First-principles data

HSEsol predicts that TiWTaC3 (space group Imm2) has a DOS within ~0.2 eV of EF of 0.279 states/eV per atom. HSE06 gives Fe3Ge (space group Pm-3m) a DOS within ~0.2 eV of EF of 0.319 states/eV per atom, a spin polarization P close to the Fermi level of -19.85 % and a max. atomic spin moment ms of 3.015 Bohr magnetons. As measured, it has an ordered moment of 2.2 μB (for Fe, by magnetisation measurements). HSE03 gives TaNb2C2 (space group R-3m, rhombohedral) a DOS within ~0.2 eV of EF of 0.286 states/eV per atom. r²SCAN gives Ba2Co2OSe2F2 (space group I4/mmm, tetragonal) a DOS within ~0.2 eV of EF of 0.213 states/eV per atom, a spin polarization P close to the Fermi level of -99.75 % and a max. atomic spin moment ms of 2.515 Bohr magnetons. SOGGA gives AlZrZnSn (space group Pmmm, orthorhombic) a DOS within ~0.2 eV of EF of 0.453 states/eV per atom and a mean Fermi speed of 5.960 10⁵ m/s. r2SCAN+SOC gives ZrCuAg (space group I4mm) (on the lattice of ZrPdAg) a DOS within ~0.2 eV of EF of 0.521 states/eV per atom and a mean Fermi speed of 2.260 10⁵ m/s. r²SCAN predicts that Pt2CuAl (space group I4/mmm) has a DOS within ~0.2 eV of EF of 0.229 states/eV per atom, a mean Fermi speed of 10.08 10⁵ m/s, a polarization-averaged intraband plasma energy of 6.947 eV, an intraband plasma frequency ωp (E ∥ ab) of 6.001 eV, an unscreened plasma frequency along c of 8.530 eV and a ⟨ρλ⟩ (orientational average) of 10.96 10⁻¹⁶ Ω m². r²SCAN gives rock-salt scandium monoselenide (space group Fm-3m, cubic) (+1% (001) biaxial strain) a DOS within ~0.2 eV of EF of 0.622 states/eV per atom, a mean Fermi speed of 6.473 10⁵ m/s, a strain energy of 2.926 meV per atom and a mean in-plane stress (negative in compression) of 2.199 GPa. r2SCAN+SOC gives Ga2AlAsBi2 (space group P3m1) a DOS within ~0.2 eV of EF of 0.058 states/eV per atom. HSE06 gives HfPd5Zn (space group P4/mmm, tetragonal) (with the lattice vectors of NbPd5Zn) a DOS within ~0.2 eV of EF of 0.282 states/eV per atom. r2SCAN+rVV10 gives NiAu (space group P4/nmm) (at 8 GPa) a DOS within ~0.2 eV of EF of 0.701 states/eV per atom, a mean Fermi speed of 3.378 10⁵ m/s, a spin polarization P close to the Fermi level of -61.22 % and a max. atomic spin moment ms of 0.657 Bohr magnetons. HSEsol gives HfWN (space group P31m, trigonal) a DOS within ~0.2 eV of EF of 0.227 states/eV per atom. HSE06 predicts that MgSc3O (space group Pm-3m, cubic) has a DOS within ~0.2 eV of EF of 0.426 states/eV per atom. LDA predicts that NbO (space group Pm-3m) has a DOS within ~0.2 eV of EF of 0.373 states/eV per atom. WC gives Y2InSe (space group R-3m, rhombohedral) a DOS within ~0.2 eV of EF of 0.464 states/eV per atom and a mean Fermi speed of 4.831 10⁵ m/s. WC gives ordered In0.5Ga0.5Ni (space group P4/mmm, tetragonal) a DOS within ~0.2 eV of EF of 0.440 states/eV per atom and a mean Fermi speed of 6.477 10⁵ m/s. PBEsol predicts that CaGeSi (space group Imma, orthorhombic) has a DOS within ~0.2 eV of EF of 0.378 states/eV per atom, a polarization-averaged intraband plasma energy of 5.861 eV and a ⟨ρλ⟩ (orientational average) of 12.90 10⁻¹⁶ Ω m². MS-PBEl predicts that 1T-SiTe2 (space group P-3m1) (+2.4% biaxial strain in the (0001) plane) has a DOS within ~0.2 eV of EF of 0.476 states/eV per atom and a mean Fermi speed of 3.964 10⁵ m/s. LAK predicts that WMoSi3C5 (space group R3m) has a DOS within ~0.2 eV of EF of 0.304 states/eV per atom. LDA gives Mg2Ni (space group I4/mcm) (remark: doubtful) a DOS within ~0.2 eV of EF of 0.332 states/eV per atom. HSE06 gives CaMgZn (space group I4mm) (on the lattice of CaMgCu) a DOS within ~0.2 eV of EF of 0.471 states/eV per atom and a mean Fermi speed of 7.382 10⁵ m/s. HSE06 predicts that Nb2CSb MAX phase has a DOS within ~0.2 eV of EF of 0.406 states/eV per atom, a GH of 94.05 GPa, an isotropic Young's modulus in the Voigt–Reuss–Hill (VRH) scheme of 242.3 GPa, a c11 of 284.0 GPa, a c12 of 121.9 GPa and a c13 of 151.4 GPa. PBEsol gives Mg3ZrPt4 (space group Im-3m, cubic) a DOS within ~0.2 eV of EF of 0.549 states/eV per atom, a c11 of 138.2 GPa, a c12 of 149.1 GPa and a c44 of 74.08 GPa. PBEsol predicts that RuPd3 (space group Pm-3m, cubic) has a DOS within ~0.2 eV of EF of 1.532 states/eV per atom, a mean Fermi speed of 3.324 10⁵ m/s, a GH of 99.38 GPa, an isotropic Young's modulus in the Voigt–Reuss–Hill (VRH) scheme of 261.6 GPa, a c11 of 321.6 GPa and a c12 of 195.3 GPa. HSE06 predicts that HfMoSe3Te (space group P3m1, trigonal) has a DOS within ~0.2 eV of EF of 0.227 states/eV per atom. OFR2 gives Co2Si (space group Fm-3m) (+2% biaxial strain in the (001) plane, other dimensions held) a DOS within ~0.2 eV of EF of 1.419 states/eV per atom, a mean Fermi speed of 2.984 10⁵ m/s, a spin polarization P close to the Fermi level of -36.53 %, a max. atomic spin moment ms of 0.240 Bohr magnetons, a strain energy of 11.84 meV per atom and a mean in-plane stress (negative in compression) of 8.425 GPa. PBEsol predicts that Cu3Sn (space group P63/mmc, hexagonal) ((11-20) plane strained biaxially by +3%, remaining dimensions unchanged) has a DOS within ~0.2 eV of EF of 0.295 states/eV per atom, a strain energy of 20.13 meV per atom and a mean in-plane stress (negative in compression) of 7.113 GPa. N12 gives IrNiCuAl (space group F-43m, cubic) a DOS within ~0.2 eV of EF of 0.432 states/eV per atom, a mean Fermi speed of 4.668 10⁵ m/s, a GH of 57.32 GPa, an isotropic Young's modulus in the Voigt–Reuss–Hill (VRH) scheme of 157.1 GPa, a c11 of 224.6 GPa and a c12 of 189.7 GPa. SCAN+rVV10 predicts that hexagonal close-packed zirconium ([11-20]–[0001] shear strain: +4.5%) has a DOS within ~0.2 eV of EF of 0.944 states/eV per atom, a mean Fermi speed of 3.350 10⁵ m/s, a strain energy of 3.680 meV per atom and a shearing stress of 1.210 GPa. r²SCAN predicts that HfRu2Cd (space group P4/mmm, tetragonal) has a DOS within ~0.2 eV of EF of 0.702 states/eV per atom, a mean Fermi speed of 3.994 10⁵ m/s, a spin polarization P close to the Fermi level of -29.34 %, a max. atomic spin moment ms of 0.457 Bohr magnetons, a polarization-averaged intraband plasma energy of 4.815 eV and an intraband plasma frequency ωp (E ∥ ab) of 4.688 eV. LDA gives Sc3S2 (space group R-3m, rhombohedral) a DOS within ~0.2 eV of EF of 0.941 states/eV per atom, a GH of 50.11 GPa, an isotropic Young's modulus in the Voigt–Reuss–Hill (VRH) scheme of 128.4 GPa, a c11 of 175.3 GPa, a c12 of 40.60 GPa and a c13 of 70.82 GPa. AM05 predicts that VTiCN (space group R3m, rhombohedral) (at p = 7.5 GPa) has a DOS within ~0.2 eV of EF of 0.395 states/eV per atom and a mean Fermi speed of 4.521 10⁵ m/s.